Simulation summary

| Crystal | Space group | System | measured | Theory | Remark | Result |
|---|---|---|---|---|---|---|
| ordered InP0.25As0.5Sb0.25 | Amm2 | - | - | vdW-DF-cx | doubtful: it includes the strain energy of another functional's geometry | formation energy -0.13 eV per atom |
| β-SnS | Cmcm | - | SnS (orthorhombic, Pnma): band gap = 1.08 eV | SCAN | - | calculated band gap 0.26 eV |
| Zr2Fe2AsI | R3m | +3.6% shear strain between [1-100] and [0001] | - | SevenNet-l3i5 (machine-learned potential) | - | energy relative to the unstrained cell 2.678 meV/atom; shear stress 1.278 GPa |
| cubic perovskite SrZrO3 | - | - | - | DFT-PBEsol | - | lowest optical phonon at the zone centre (negative if imaginary) -79.13 cm⁻¹; mean electronic relative permittivity 4.638; long-wavelength refractive index (mean over directions) 2.154; birefringence (extraordinary less ordinary index) 0.000 |
| NaEuZn2 | P4/mmm | at 2 GPa | - | PET-OMat-S (machine-learned potential) | - | volume 23.2 Å³ per atom |
| ordered TlGaS0.75Se1.25 | P3m1 | -2% biaxial strain in the (0001) plane | - | DFT (LDA) | - | energy relative to the unstrained cell 5.254 meV/atom; mean in-plane stress, positive in tension -1.795 GPa |
| CdSn5O6 | - | two-dimensional crystal | - | DFT-PBE | - | calculated smallest direct gap 1.902 eV |
| InS | C2/m | - | InS (Pnnm): smallest direct gap = 2.44 eV (single crystal, 300 K, optical measurements) | DFT-r2SCAN | - | calculated smallest direct gap 1.832 eV |
| PtNi3Cu2Al4 | P3m1 | +1% biaxial strain in the (10-10) plane | - | EAM (force field) | - | volume 14.9 Å³ per atom |
| Sc3Al2N5 | R-3m | +1.5% uniaxial strain along [11-20], other dimensions held | - | PET-OMat-S (machine-learned potential) | - | energy relative to the unstrained cell 3.024 meV/atom; uniaxial stress, positive in tension 6.073 GPa |
| PbSi4C5 | I-4 | - | - | DFT-PBEsol | - | volume 11.5 Å³ per atom |
| PdAu | R-3m | - | - | DFT-PBEsol | - | volume 15.7 Å³ per atom |
| MnSb2F12 | P-1 | - | - | r2SCAN+rVV10 | - | formation energy -2.63 eV per atom |
| GeSi2C3 | P3m1 | - | - | optB88-vdW | doubtful: it includes the strain energy of another functional's geometry | formation energy -0.04 eV per atom |
| InGaS3 | C2/m | - | - | WC | doubtful: it includes the strain energy of another functional's geometry | formation energy -0.54 eV per atom |
| NaPb | R-3m | - | - | DFT-r2SCAN | - | density of states within about 0.2 eV of the Fermi level 0.563 states/eV per atom; mean Fermi velocity 7.971 10⁵ m/s |
| WTi3O8 | C2/m | +2.25% biaxial strain in the (010) plane, other dimensions held | - | DFT (LDA) | - | density of states within about 0.4 eV of the Fermi level 0.479 states/eV per atom; largest spin moment on one atom 0.000 μB |
| MgSn3Cd2O6 | P4mm | at 3 GPa | - | HSE06@PBE | - | calculated band gap 0.65 eV |
| RuCo2PtSi8 | R3m | -1% biaxial strain in the (0001) plane | - | DFT-PBE | - | calculated band gap 0.00 eV |
| Eu3MnCoC6 | P63/m | - | - | PBE+U | - | volume 14.1 Å³ per atom |
| Ce2CuS4 | I4/mmm | - | - | MACE-MPA-0 (machine-learned potential) | without LO-TO splitting | highest zone-center phonon frequency 403 cm⁻¹ |
| PbSnSeTe | P4/mmm | +1.5% biaxial strain in the (001) plane | - | DFT-PBE | - | strain normal to the (001) plane -0.220 % |
| KCrH3 | Pm-3m | - | - | DFT-PBEsol | - | calculated band gap 0.00 eV |
| ordered MoS1.5Te0.5 | P3m1 | - | - | PBE+rVV10L | doubtful: it includes the strain energy of another functional's geometry | formation energy -0.73 eV per atom |
| LiAlS2 | P3m1 | +3% biaxial strain in the (0001) plane, other dimensions held | - | DFT-HSE06 | - | calculated smallest direct gap 2.390 eV |
| L12 PdAu3 | - | - | - | RPBE | - | density of states within about 0.2 eV of the Fermi level 0.387 states/eV per atom |
| ordered InAl0.5Ga0.5O3 | R3 | -1% biaxial strain in the (0001) plane | - | DFT-PBEsol | - | calculated smallest direct gap 1.997 eV |
| m-ZrO2 | - | -1.5% biaxial strain in the (001) plane | unstrained ZrO2 (P21/c): volume = 11.74 Å³/atom (diffraction) | rigid-ion Morse (force field) | - | volume 11.7 Å³ per atom |
| AlBiFe2O6 | C2/m | - | - | DFT-PBEsol | not the ground state | mean distance from the Al site to its 6 nearest neighbours 2.255 Å |
| Ba5P4 | Pnma | +1.6% uniaxial strain along [001] | - | DFT-PBE | - | hole mass (harmonic mean over directions) 0.636 m_e |
| Ga2Te3 | Cc | - | - | PET-MAD-S 1.6 (machine-learned potential) | - | volume 32.0 Å³ per atom |
| In4Ga2PAs5 | P3m1 | - | - | DFT-PBEsol | - | volume 25.9 Å³ per atom |